DFT results

orthorhombic Ti6W3Co2Ni (Cmmm, orthorhombic) was studied in DFT (LDA), where its average DOS within approximately ±0.4 eV of the Fermi level equals 0.917 states/eV per atom.
trigonal PtTiNb2S8 (P3m1, trigonal) was studied in DFT (LDA), where its average DOS within approximately ±0.4 eV of the Fermi level equals 0.394 states/eV per atom.
Aluminum-site gallium in alpha-yttrium trialuminide (sublattice concentration 1/18) was studied in rev-vdW-DF2, where its average DOS within approximately ±0.4 eV of the Fermi level equals 0.325 states/eV per atom.
Within DFT (r2SCAN), copper-site zinc in trigonal Cu2Al3 (P-3m1, trigonal) (sublattice concentration 1/12) is found to have an average DOS within approximately ±0.4 eV of the Fermi level of 0.246 states/eV per atom.
Potassium-site sodium in trigonal potassium hexafluorotechnetate(IV) (P-3, trigonal) (sublattice concentration 1/6) was studied in vdW-DF-cx (remark: doubtful: the average over energy may be far from the value at the Fermi level itself, and can even change the other way), where its average DOS within approximately ±0.4 eV of the Fermi level equals 0.918 states/eV per atom.
Within DFT (r2SCAN), a neutral gallium vacancy (next to 1 Ga and 3 N) in rhombohedral Ga3AlNP3 (R3m, rhombohedral) (32-site supercell) is found to have an average DOS within approximately ±0.4 eV of the Fermi level of 0.117 states/eV per atom.
Within hybrid DFT (HSE06), platinum-site aluminum in orthorhombic CaPtGe (Imm2, orthorhombic) (sublattice concentration 1/8) is found to have an average DOS within approximately ±0.4 eV of the Fermi level of 0.232 states/eV per atom.
Within DFT (r2SCAN), a neutral nickel vacancy (next to 2 Au and 6 Sn) in trigonal Ni3Au2CuSn6 (P-3m1, trigonal) (36-site supercell) is found to have an average DOS within approximately ±0.4 eV of the Fermi level of 0.413 states/eV per atom.
Within DFT (PBEsol), cobalt-site zinc (site 3 of 7) in trigonal FeCo7Ni2 (P3m1, trigonal) (3.57% Zn-doped) is found to have an average DOS within approximately ±0.4 eV of the Fermi level of 1.029 states/eV per atom, a spin polarization around the Fermi energy of -47.22 %, a M_tot per cell of 57.28 μB and a maximum site-projected spin moment of 2.284 μB.
Within DFT (PBEsol), Ta substituting for Nb in Zr3NbN4 (R-3m) (1 in 4) is found to have an average DOS within approximately ±0.4 eV of the Fermi level of 0.362 states/eV per atom.
When ScMn6Ge6 (P6/mmm) is measured, the ordered moment is 2.12 μB (for Mn, 1.5 K, neutron powder diffraction). hexagonal ScMn6Ge6 (P6/mmm, hexagonal) was studied in DFT (PBEsol), where its average DOS within approximately ±0.4 eV of the Fermi level equals 0.589 states/eV per atom, its spin polarization around the Fermi energy equals 12.99 % and its maximum site-projected spin moment equals 1.960 μB.
Within DFT (PBEsol), a neutral Al-on-Ti antisite (16-fold site) in Ti6Al7 (R-3m) (52-atom cell) is found to have an average DOS within approximately ±0.4 eV of the Fermi level of 0.649 states/eV per atom.